First-principles data

We ran optB86b-vdW on TaPtTe4 (space group P2/m) and found that its density of states within about 0.2 eV of the Fermi level is 0.603 states/eV per atom.
We ran MACE-MPA-0 (machine-learned potential) on Sr2CdGeO5 (space group Pmm2) (remark: without LO-TO splitting) and found that its highest zone-center phonon is 795 cm-1.
When PrCoPd (space group Cmcm) is calculated with DFT-PBE, the lattice constant a is 4.227 Å, the lattice constant b is 7.294 Å and the lattice constant c is 8.022 Å.
We ran PET-MAD-S 1.6 (machine-learned potential) on PbSnPF (space group Amm2) (at 4 GPa) and found that its volume is 21.5 Å³/atom.
We ran DFT-PBE on a sheet of CoRhS2Br2 (cell parameters taken from CoCrS2Br2) and found that its calculated band gap is 0.00 eV.
When W2AgPt (space group Pmm2) is calculated with PET-OMat-S (machine-learned potential), the shear modulus (Hill average) is 56.57 GPa, the Young's modulus (Hill average) is 157.3 GPa, the Poisson's ratio (Hill average) is 0.391, the longitudinal speed of sound in a polycrystal is 4.255 km/s, the transverse speed of sound in a polycrystal is 1.802 km/s and the elastic Debye temperature is 240.8 K.
When zinc-blende AlSb is calculated with WC, the energy relative to the I-4m2 structure is -187.2 meV/atom.
When CuSn4 (space group Ccce) (-3% isotropic strain within the (010) plane) is calculated with DFT-PBE, the density of states within about 0.2 eV of the Fermi level is 0.438 states/eV per atom, the energy relative to the unstrained cell is 18.26 meV/atom and the mean in-plane stress, positive in tension is -3.512 GPa.
When PtCo3Si4 (space group R3) is calculated with GFN1-xTB (tight binding), the volume is 12.6 Å³/atom.
When rutile GeO2 (space group P4_2/mnm) is calculated with DFT (LDA), the volume is 9.2 Å³/atom. As measured, it has a volume of 9.23 Å³/atom (diffraction).
When ZrMoWTiO8 (space group Pm) is calculated with AM05, the formation energy is -2.47 eV/atom.
We ran DFT-HSE06 on YSc2N3 (space group Immm) and found that its calculated band gap is 0.91 eV.
When Pb2HfNbO6 (space group P4/mmm) (-1.2% isotropic strain within the (110) plane) is calculated with DFT-PBEsol, the lattice constant a is 4.076 Å, the lattice constant c is 8.060 Å, the density is 9.700 g/cm³, the mean distance to the nearest neighbour is 2.182 Å, the shortest distance from Nb to its first shell of neighbours is 1.980 Å and the longest distance from Nb to its first shell of neighbours is 2.038 Å.
We ran DFT-PBEsol on GeSi7 (space group R3m) (-1.5% axial strain in the [0001] direction) and found that its hole mass (harmonic mean over directions) is 0.212 m_e, its energy relative to the unstrained cell is 2.522 meV/atom and its uniaxial stress, positive in tension is -2.617 GPa.
When NbSiC2 (space group P6_3mc) (under 5 GPa pressure) is calculated with optB88-vdW, the volume is 12.3 Å³/atom.
When NiFe (space group Pm-3m) is calculated with EAM (force field), the energy relative to the P4mm structure is 5.95 meV/atom.
We ran DFT-PBEsol on In3GaAl2Sb6 (space group P3m1) and found that its lowest optical phonon at the zone centre (negative if imaginary) is 24.89 cm⁻¹.
When PbMg2SeTe2 (space group Imm2) (-1% axial strain in the [010] direction) is calculated with HSE06@PBE, the calculated band gap is 1.83 eV.
When In2B2AlP5 (space group R3m) is calculated with DFT-PBEsol, the formation energy is 0.02 eV/atom.
We ran DFT-PBE on CsInHf2O6 (space group P4/mmm) and found that its calculated band gap is 0.19 eV.
When Zn3SSe2 (space group Cmc2_1) (-4.5% isotropic strain within the (100) plane) is calculated with MACE-MPA-0 (machine-learned potential), the volume is 21.6 Å³/atom.
When tetragonal SrZrO3 (space group I4/mcm) is calculated with DFT (LDA) (remark: doubtful: it includes the strain energy of another functional's geometry), the energy relative to the Imma structure is 6.54 meV/atom.
When In2Al4N5Sb (space group P3m1) (-1% isotropic strain within the (0001) plane) is calculated with DFT (LDA), the calculated band gap is 0.00 eV.
We ran DFT-PBEsol on YAlO3 (space group R-3c) and found that its hole mass (harmonic mean over directions) is 0.935 m_e.